{"formula": "L12 Ni3Fe", "case": "at 2.5 GPa", "xc": "MACE-MPA-0 (machine-learned potential)", "average volume per atom [Å3/atom]": 11.0, "observed": "Ni3Fe (Pm-3m) at ambient pressure: volume = 11.14 Å³/atom (diffraction)"}
{"formula": "rhombohedral chromic bromide", "case": "-1.5% uniaxial strain along [1-100]", "xc": "DFT (LDA)", "maximum local spin moment [Bohr magnetons]": 2.744, "observed": "unstrained CrBr3 (rhombohedral BiI3 type, R-3): ordered moment = 2.83 μB (for Cr, polarized neutron diffraction)"}